Crystal	Space group	Case	Functional	Remark	Highest zone-center phonon frequency [cm-1]	experiment
Li4SrSe2F2	P4/mmm	-	PET-MAD-S 1.6+D3(BJ) (machine-learned potential)	without LO-TO splitting	463	-
HfSi4C5	I-4	-	GFN1-xTB (tight binding)	without LO-TO splitting	723	-
CrMo2CN2	Imm2	-	MACE-MPA-0 (machine-learned potential)	without LO-TO splitting	533	-
cubic gallium arsenide	-	[110] axis strained uniaxially by +1.5%	GFN1-xTB (tight binding)	without LO-TO splitting	213	unstrained GaAs (F-43m): highest zone-centre phonon = 269 cm⁻¹ (far-infrared ellipsometry)
Be12Pt	I4/mmm	[001] axis strained uniaxially by +1.5%	CHGNet 0.3.0 (machine-learned potential)	without LO-TO splitting	647	-
TiTaSi2	Pmmm	on the lattice of TiVSi2	DFT (LDA)	without LO-TO splitting	444	-
Ga3AsP2O12	C2	under biaxial strain of +0.8% in the (100) plane	DFT (PBEsol)	without LO-TO splitting	1155	-
PbSb2O6 (lead metaantimonate)	P-31m	-	DFT (PBE)	without LO-TO splitting	621	-
Ti3SnO4	Imm2	-	GFN1-xTB (tight binding)	doubtful: it relaxed to a cell whose proportions differ from the given one's by over 8%; without LO-TO splitting	544	-
cubic BaMoO3	-	pressure: 4 GPa	DFT (PBEsol)	without LO-TO splitting	592	-
In5AlP6	P-4m2	-	DFT (PBEsol)	without LO-TO splitting	405	-
hcp palladium	P63/mmc	-	PET-OMat-S (machine-learned potential)	without LO-TO splitting	205	-
2H-tungsten disulfide	-	-	rev-vdW-DF2	without LO-TO splitting	430	highest zone-centre phonon = 438 cm⁻¹ (at 300 K, by infrared reflectance, on a pressed pellet)
GaSiGe2	P2	-	PET-OMat-S (machine-learned potential)	without LO-TO splitting	237	-
lonsdaleite germanium	-	[11-20] axis strained uniaxially by +0.5%	revPBE	without LO-TO splitting	273	unstrained Ge (4-layer polytype, P63/mmc): highest zone-centre phonon = 299 cm⁻¹ (powder, Raman)
GeSn2N4	I-42d	pressure: 16 GPa	PET-OMat-S (machine-learned potential)	without LO-TO splitting	770	-
ordered AlAs0.5Sb0.5	R3m	+1.5% (0001) biaxial strain, out-of-plane dimension fixed	DFT (LDA)	without LO-TO splitting	351	-
chalcopyrite silver aluminum selenide	I-42d	under biaxial strain of +3% in the (110) plane	PBE+D3(BJ)	without LO-TO splitting	350	-
ordered SbP1.5As0.5Al	Amm2	-	PET-OMat-S (machine-learned potential)	without LO-TO splitting	430	-
NaO (sodium peroxide)	P42/mmc	-	PET-OMAD-S (machine-learned potential)	without LO-TO splitting	409	NaO (P-62m): highest zone-centre phonon = 793 cm⁻¹ (powder, Raman spectroscopy)
ordered ZnSe0.5S0.5	P3m1	[11-20] axis strained uniaxially by +2%	r2SCAN+D3(BJ)-ATM	without LO-TO splitting	336	-
HfSi2 (hafnium disilicide)	I4/mmm	-	DFT (PBE)	without LO-TO splitting	277	-
blue gold (AuIn2)	-	-	DFT (PBEsol)	without LO-TO splitting	133	-
ordered Sn0.25Si0.75	R3m	-	SevenNet-0 (machine-learned potential)	without LO-TO splitting	398	-
stage-1 LiC6	-	under biaxial strain of -3% in the (0001) plane	DFT (PBEsol)	without LO-TO splitting	1638	unstrained LiC6 (P6/mmm): highest zone-centre phonon = 1595 cm⁻¹ (Raman)
Cu2AlGaS4	I-4	-	r2SCAN+D4	without LO-TO splitting	444	-
ordered Si0.5Ge0.5	R-3m	[11-20] axis strained uniaxially by +1%	PET-OMat-S (machine-learned potential)	without LO-TO splitting	458	Si0.5Ge0.5 (diamond-type random alloy, Fd-3m): highest zone-centre phonon = 490 cm⁻¹ (film, 300 K, Raman scattering)
PbSi5C5Sn	P3m1	-	SevenNet-l3i5 (machine-learned potential)	without LO-TO splitting	793	-
Cd4Se3Te	P3m1	-3% uniaxial strain along [0001]	PET-OMat-S+D3(BJ) (machine-learned potential)	without LO-TO splitting	195	-
YbSi	Cmcm	-0.8% uniaxial strain along [100]	MACE-MPA-0 (machine-learned potential)	without LO-TO splitting	359	-
Cd2TeSe	P-4m2	-1.5% biaxial strain in the (001) plane	PBEsol+D3(BJ)	without LO-TO splitting	192	-
ordered Sn0.25Ge0.5Si0.25O2	Immm	-	PET-MAD-S 1.6 (machine-learned potential)	without LO-TO splitting	879	-